compound; symmetry; system; functional; remark; result; experiment
IrRuMoO6; P3m1; +0.5% equibiaxial strain in (0001); DFT (PBEsol); without LO-TO splitting; maximum zone-center phonon frequency (no LO-TO splitting) 600 1/cm; -
Mo4RuNb; Cmmm; -; DFT (PBEsol); -; volume 15.3 Å^3/atom; -
Cu2GeS3; Imm2; -1.2% uniaxial strain along [001]; HSE06 hybrid DFT; doubtful; calculated smallest direct gap 0.727 eV; unstrained Cu2GeS3 (Cc): band gap = 1.59 eV (exciton photoluminescence)
PbZrO4; I-4m2; -; SevenNet-l3i5 (machine-learned potential); -; volume 15.9 Å^3/atom; -
LaMgNi2Ga2; P-3m1; -; PET-OMat-S (machine-learned potential); -; minimum optical phonon frequency ω_min at the Γ point (imaginary modes negative) 81.91 1/cm; -
MnTi2B6; R-3m; -; DFT (PBEsol); -; bulk modulus 246 GPa; -
MoTa2Se4Te2; P3m1; uniaxially strained by -1.2% along [11-20]; r²SCAN+rVV10; -; "average DOS within approximately ±0.2 eV of the Fermi level 0.638 states/eV per atom; E_strained − E_unstrained 1.499 meV per atom; uniaxial stress σ (positive in tension) -1.668 GPa"; -
AgBSe2; I-42d; -; HSE06 hybrid DFT; -; calculated energy band gap 2.65 eV; -
ZnAg2SiO4; Pc; -3% equibiaxial strain in (001); HSE06 hybrid DFT; -; "a-axis lattice constant 5.302 angstrom; unit-cell parameter b 5.373 angstrom; unit cell dimension c 8.949 angstrom; D_calc 6.011 g/cm^3; average nearest-neighbor distance ⟨d_NN⟩ 1.853 angstrom; shortest O–X distance (X in the first shell) 1.630 angstrom"; ZnAg2SiO4 (Pc): a = 5.42 Å (powder X-ray diffraction, on the paper's own axes)
In4Ni; Pm-3m; -; PBEsol+DMFT; -; "maximum long-time d-shell magnetic moment in the paramagnetic phase 0.051 Bohr magnetons; largest equal-time local magnetic moment of any d shell 0.937 Bohr magnetons; quasiparticle mass renormalisation 1.059"; -
Mg4SSe3; Cm; -; r2SCAN meta-GGA; -; "D_calc 2.999 g/cm^3; average nearest-neighbor distance ⟨d_NN⟩ 2.515 angstrom; a-axis lattice constant 13.78 angstrom; unit-cell parameter b 4.154 angstrom; unit cell dimension c 7.195 angstrom; angle β between the conventional lattice vectors a and c 100.1 deg"; -
Pt4TeS3Se4; Cm; -; DFT-LDA; -; average DOS within approximately ±0.4 eV of the Fermi level 0.229 states/eV per atom; -
ZrBa6Te3Se5; Fmm2; -; HSE06 hybrid DFT; -; "calculated smallest direct gap 2.315 eV; direction-averaged hole mass m_h (harmonic mean) 0.581 m₀"; -
Cu2BeCl4; I-42m; pressurized to 16 GPa; r2SCAN meta-GGA; -; "a-axis lattice constant 4.654 angstrom; unit cell dimension c 9.968 angstrom; D_calc 4.275 g/cm^3; average nearest-neighbor distance ⟨d_NN⟩ 2.031 angstrom"; -
HfPt2Ga; P63/mmc; +0.75% biaxial strain in the (11-20) plane; HSE06 hybrid DFT; -; calculated energy band gap 0.00 eV; -
PbGaTi4; P-6m2; -; HSE03; -; minimum optical phonon frequency ω_min at the Γ point (imaginary modes negative) 75.50 1/cm; -
Sr3CaRuN4; P1; -; AM05; doubtful: it includes the strain energy of another functional's geometry; excess enthalpy over a mechanical mixture of P-1 Ca4RuN4 and P-1 Sr4RuN4 10.43 meV per atom; -
ScAcSeO6; P312; -; r²SCAN+D3(BJ); -; electron effective mass 0.58 m₀; -
SrGeTa2O8; C2/m; -; r2SCAN meta-GGA; -; "minimum optical phonon frequency ω_min at the Γ point (imaginary modes negative) 60.47 1/cm; direction-averaged optical dielectric constant 3.244; zero-frequency electronic refractive index (directional average) 1.801"; -
GeC; R-3m; -1.5% biaxial strain in the (10-10) plane; PBEsol on HSE06 bands+SOC; -; out-of-plane electron mobility at room temperature under in-plane strain 407.6 cm²/Vs; -
berndtite (SnS2); P-3m1; -1.6% equibiaxial strain in (10-10); BEEF-vdW; -; "E_strained − E_unstrained 2.836 meV per atom; half-trace of the in-plane stress tensor (compression negative) -1.103 GPa"; -
MoN2; P-6m2; -; DFT-LDA; -; calculated smallest direct gap 1.347 eV; -
Y2Sc2CSn2; I4/mmm; -; DFT (PBEsol); -; formation energy -0.90 eV atom⁻¹; -
YMg2N; R-3m; -; HSE06 hybrid DFT; -; minimum optical phonon frequency ω_min at the Γ point (imaginary modes negative) 36.71 1/cm; -